Simulation summary

Within GLLB-SC, GeBi4Te7 [No. 164] is found to have a calculated band gap Eg of 0.80 eV. In experiments on it, the band gap is 0.17 eV (layered, alternating Bi2Te3 quintuple and GeBi2Te4 septuple layers, PbBi4Te7 type, single crystal, 23 K, ARPES).

PbAl2SnO6 [No. 155] (at 7.5 GPa) was studied in LAK (remark: doubtful: so small a gap may close between the k-points), where its calculated band gap Eg equals 0.09 eV.

NbN (niobium(III) nitride) [No. 225] (at 4 GPa) was studied in GGA-PBE, where its calculated band gap Eg equals 0.00 eV. Experimentally, NbN (Fm-3m) at ambient pressure has a band gap of 0 eV (a metal, no gap).

Within GGA-PBEsol, LaAlO3 (lanthanum aluminium oxide) [No. 140] is found to have a calculated band gap Eg of 3.45 eV. Experiment gives LaAlO3 (amorphous) a band gap of 5.6 eV.